YCN (C2/m) by SevenNet-l3i5 (machine-learned potential) → mean atomic volume 14.0 Å3/atom
RuRh (No. 123) by DFT (r2SCAN) → mean atomic volume 13.6 Å3/atom
SnC (Pnnm) by PET-MAD-S 1.6 (machine-learned potential) → mean atomic volume 16.1 Å3/atom
Ge₄O₂SeTe (No. 6) by rVV10 → mean atomic volume 22.3 Å3/atom
trilithium antimonide (Li₃Sb) (No. 71) by SevenNet-l3i5+D3(BJ) (machine-learned potential) → mean atomic volume 16.2 Å3/atom; vs expt.: Li3Sb (Fm-3m): volume = 17.64 Å³/atom (diffraction)
Sn₃Si₂CGe₄ (No. 44) by DFT (PBEsol) → mean atomic volume 22.3 Å3/atom
Li₄GeS₂O₂ (No. 63) by DFT (PBE) → mean atomic volume 14.3 Å3/atom
silicon(IV) oxide (SiO₂) (No. 20) by non-SCC DFTB (tight binding) → mean atomic volume 13.9 Å3/atom; vs expt.: volume = 15.08 Å³/atom (diffraction)
Cs₃VCr₂F₁₂ (No. 38) by PET-OMat-S (machine-learned potential) → mean atomic volume 18.6 Å3/atom
Mg₅CdSeTe₅ (No. 8) by DFT (PBEsol) → mean atomic volume 32.3 Å3/atom
SnGeSeTe (No. 6) by r2SCAN+rVV10 → mean atomic volume 27.9 Å3/atom
rock-salt barium monoselenide (No. 225) by DFT (r2SCAN) → mean atomic volume 36.7 Å3/atom; vs expt.: volume = 35.94 Å³/atom (diffraction)
GaInO₃ (No. 148) by DFT (PBEsol) → mean atomic volume 11.2 Å3/atom; vs expt.: GaInO3 (P63/mmc): volume = 11.42 Å³/atom (diffraction)
Fe3RuZn2Ge2 (I4mm) by DFT (PBE) → mean atomic volume 12.8 Å3/atom
Ge₃Sn₃N₈ (No. 166) by DFT (r2SCAN) → mean atomic volume 11.6 Å3/atom
AlSb (F-43m) by DFT (PBEsol) → mean atomic volume 29.1 Å3/atom; vs expt.: volume = 28.86 Å³/atom (diffraction)
Pb₂GaVO₆ (No. 123) by PET-OMat-S (machine-learned potential) → mean atomic volume 12.2 Å3/atom
L12 Cu₃Ag by DFT (PBEsol) → mean atomic volume 12.7 Å3/atom
PbScAlSnO₆ (No. 146) by DFT (r2SCAN) → mean atomic volume 12.1 Å3/atom
FeCo₂Ni (No. 119) by DFT (PBEsol) → mean atomic volume 10.6 Å3/atom
HfTi₃ (No. 44) by PET-OMat-S (machine-learned potential) → mean atomic volume 18.7 Å3/atom
Pd₄As₃PBr₄ (No. 1) by DFT (PBE) → mean atomic volume 23.4 Å3/atom
Al₂InGaTeSe₃ (No. 8) by PBE+D3(BJ) → mean atomic volume 27.1 Å3/atom
beta-lutetium disilicate by MACE-MPA-0+D3(BJ) (machine-learned potential) → mean atomic volume 12.5 Å3/atom; vs expt.: volume = 12.51 Å³/atom (293 K, diffraction)
Ga₄SbAs₃ (No. 215) by DFT (PBEsol) → mean atomic volume 24.1 Å3/atom
Ti3CoPd2Ge3 (Amm2) by DFT (PBEsol) → mean atomic volume 14.6 Å3/atom
In2AlAs3 (Imm2) by DFT (PBEsol) → mean atomic volume 26.2 Å3/atom
Pb₂CGe (No. 160) by DFT (PBEsol) → mean atomic volume 24.7 Å3/atom
Pr₂InGe₂ (No. 127) by MACE-MPA-0 (machine-learned potential) → mean atomic volume 25.5 Å3/atom; vs expt.: volume = 24.66 Å³/atom (diffraction)
CuNiZn₂ (No. 123) by DFT (PBEsol) → mean atomic volume 11.9 Å3/atom
Li₂Ca₂SbAs (No. 25) by PET-OMAD-S (machine-learned potential) → mean atomic volume 22.7 Å3/atom
orthorhombic tungsten monophosphide by DFT (PBEsol) → mean atomic volume 14.3 Å3/atom; vs expt.: volume = 14.39 Å³/atom (diffraction)